First-principles data

compound; symmetry; case; lab value; functional; remark; computed VBM–CBM gap [eV]
arsenic monoselenide; P21/c, No. 14; -; AsSe (amorphous): optical gap 2.0 eV (approximate); DFT (LDA); -; 1.02
CrCu7; Fm-3m, No. 225; -; -; MVS; -; 0.00
C46H26Br6N8O12; P-1; -; -; HSE06+D3(BJ); -; 2.25
CrPd2Ag; P4/mmm, No. 123; P = 16 GPa; -; hybrid DFT (HSE06); -; 0.00
Mn3FeAl4; P4/mmm, No. 123; uniaxially strained by -4.5% along [001], zero transverse strain; -; DFT (r2SCAN); -; 0.00
GeSi5; P3m1, No. 156; -; -; DFT (r2SCAN); -; 0.53
Y2CoNi3Si4; P-4m2, No. 115; -; -; DFT (PBEsol); -; 0.00
C6H3I3; P212121, No. 19; P = 4.5 GPa; -; DFT (r2SCAN); -; 2.88
SnAu2SbBi2; Cm, No. 8; P = 3 GPa; -; hybrid DFT (HSE06); doubtful: it relaxed to a cell whose proportions differ from the given one's by over 8%; 0.00
NiCo3Si8; Cmmm; -1.6% biaxial strain in the (001) plane; -; DFT (PBEsol); -; 0.00
W3NbS2Se4Te2; P3m1, No. 156; -; -; HSE06+D3(BJ); -; 0.00
Cu3AsS4; Amm2, No. 38; -; Cu3AsS4 (Pmn21): band gap 1.36 eV; hybrid DFT (HSE06); -; 0.00